At the HSE06@PBE level, MgSbF5 [#14] shows a calculated largest Eg near the Fermi energy of 5.541 eV and a calculated electronic gap between occupied and empty levels of 5.541 eV.
At the PBEsol level, a sheet of Nb2CS2 shows a density of states within about 0.4 eV of the Fermi energy of 0.269 states/eV per atom.
According to LDA, GaAl4P4As [#8] (remark: doubtful) has an electron effective mass m* of 0.33 m_e.
According to PBEsol, the (11-20) surface of BaSrF2I2 [R-3m] (4.3 Å film) has a calculated band gap of 3.6 eV.
At the r2SCAN level, the point defect Si_{Mg}^0 in chalcopyrite MgSiAs2 (32 atoms/cell) shows a mean outward displacement of first-shell atoms from the defect site of -0.146 Å and a displacement d_max of the most displaced host atom of 0.149 Å.
At the PW91 level, the point defect As_{S} (site 2 of 3) in Sn4S7Se [#160] (substitution level 1/14) (remark: doubtful: the moment doesn't fit the electron count, so bands are partly filled on this k-mesh) shows a net spin magnetic moment per cell of 0.778 Bohr magnetons and a maximum local spin moment of 0.289 Bohr magnetons.
Experiment gives Co (Fm-3m) a C44 of 92 GPa (298 K), a Poisson's ratio of 0.337 (β (fcc), 298 K) and a Debye temperature of 410 K (cubic). Experiment gives Co (P63/mmc) a longitudinal speed of sound of 5.88 km/s (293 K). Experiment gives Co (cubic close-packed (fcc), nanocrystalline, Fm-3m) an ordered moment of 1.8 μB (film, 21.6 nm, for Co, 300 K, SQUID magnetometry). Experiment gives Co (hcp, P63/mmc) a transverse speed of sound of 3.037 km/s (polycrystal). According to PBEsol, β-Co has an elastic stiffness constant C44 of 160.3 GPa, a maximum local spin moment of 1.659 Bohr magnetons, a Poisson's ratio (Voigt–Reuss–Hill average) of 0.296, a polycrystalline longitudinal elastic wave velocity vl of 6.422 km s⁻¹, a speed of sound (shear waves, polycrystal) of 3.458 km s⁻¹ and a Debye temperature from elastic wave velocities of 525.0 K.
According to PBE, the point defect Sc_{Al}^0 (site 1 of 3) in ScAl3O6 [#146] (40 atoms/cell) has a calculated largest Eg near the Fermi energy of 4.857 eV and a calculated electronic gap between occupied and empty levels of 4.857 eV.
At the PBE level, a neutral Te-on-Cu antisite in chalcopyrite CuGaTe2 [I-42d] (32-atom cell, from the pure elements) shows a defect formation enthalpy ΔHf of 2.3 eV.
At the PBE level, a neutral P vacancy (next to 3 Al and 1 Ga) in Ga2AlP3 [P3m1] (24-atom cell, from the pure elements) shows a defect formation enthalpy ΔHf of 3.9 eV.
According to SevenNet-0 (machine-learned potential), Sc2GaPO7 [Cm] (remark: doubtful: the cell and its end members may not have kept one structure) has a mixing enthalpy with respect to R3m Ga3PO7 and R3m Sc3PO7 of -16.26 meV atom⁻¹.
At the PET-OMat-S (machine-learned potential) level, a two-dimensional crystal of Bi2SbGaTe6 [#8] (1 layer thick) (remark: doubtful: it includes the strain energy of another functional's geometry) shows a ΔHf of -0.2 eV/atom.
According to PBE+D3(BJ), Ta4Pt4S11ClSe4 [#156] has a density of states within about 0.4 eV of the Fermi energy of 0.410 states/eV per atom.
According to PBE, a neutral N vacancy (next to 1 B) in AlBN2 [P3m1] (under -1% of biaxial strain in the (0001) plane, 36-atom cell, from the pure elements) (remark: doubtful: it includes the strain energy of another functional's geometry) has a defect formation enthalpy ΔHf of 4.3 eV.
At the PBE level, the (11-20) surface of LiAgCl2 [R-3m] (5.6 Å film) (remark: doubtful: it includes the strain energy of another functional's geometry) shows a surface energy γ of 0.2 J/m^2.
At the r2SCANh level, CdMgTe2 [P3m1] shows a calculated largest Eg near the Fermi energy of 2.253 eV and a calculated electronic gap between occupied and empty levels of 2.253 eV.
According to PBEsol, Zn3SiO5 [P4/nmm] (remark: doubtful: it includes the strain energy of another functional's geometry) has a ΔHf of -1.8 eV/atom.
According to r2SCAN+D3(BJ)-ATM, the (110) surface plane of thorite (ThSiO4) (12.6 Å slab) has a valence band maximum below the vacuum level of 7.3 eV.
According to LDA, the (100) PdAg3 surface [#139] (10.3 Å slab) (remark: doubtful: it includes the strain energy of another functional's geometry) has a surface energy γ of 1.4 J/m^2.
According to PBEsol, the point defect Sn_{Al} (next to 8 Al and 4 Mo) in NbMoAl6 [#123] (substitution level 1/24) has a density of states within about 0.4 eV of the Fermi energy of 0.383 states/eV per atom.
According to MACE-MPA-0+D3(BJ) (machine-learned potential), the point defect V_{O}^0 (5-fold site) in LaYAl2O6 [#155] (pure-element reservoirs, 40-atom supercell) has a defect formation enthalpy ΔHf of 6.7 eV.
At the LDA level, a neutral S vacancy (site 1 of 2) in In3GaS6 [R3] (30-atom cell, from the pure elements) (remark: doubtful: it includes the strain energy of another functional's geometry) shows a defect formation enthalpy ΔHf of 2.0 eV.
According to PBE+D3(BJ), the (110) 3C-AlN surface (6.2 Å slab) (remark: doubtful: it includes the strain energy of another functional's geometry) has a surface energy γ of 2.6 J/m^2.
At the HSEsol level, Ti2Cl3I3 [#6] shows a maximum local spin moment of 0.000 Bohr magnetons.
At the PBEsol level, the (11-20) CaTiO2Te surface [#156] (7.3 Å slab) shows a calculated Eg^dir of 0.978 eV.
According to PBE, the (100) surface of MnFe6 [C2/m] (4.4 Å film) has a work function Φ of 4.2 eV.
According to r2SCAN, the (001) scheelite-type YAsO4 surface (11.1 Å slab) has a surface energy γ of 0.9 J/m^2.
According to r2SCAN, a neutral Cu vacancy in CuGaS2 [R-3m] (28-atom cell) has a mean outward displacement of first-shell atoms from the defect site of 0.077 Å and a displacement d_max of the most displaced host atom of 0.080 Å.
According to r2SCAN, Ba4Ge2Se4TeS3 [#6] (remark: doubtful) has a hole effective mass (harmonic mean over directions) of 0.564 m_e.
At the PW91 level, a neutral Ga vacancy (site 2 of 4) in Ga4Al2P5Sb [P1] (24-atom cell, from the pure elements) (remark: doubtful: it includes the strain energy of another functional's geometry) shows a defect formation enthalpy ΔHf of 3.4 eV.
At the PET-OMAD-S (machine-learned potential) level, In3P2Sb [#156] shows a ΔHf of -0.1 eV/atom.
At the PBEsol level, the (010) CsInTe3 surface [#14] (19.9 Å slab) shows a valence band maximum below the vacuum level of 4.3 eV.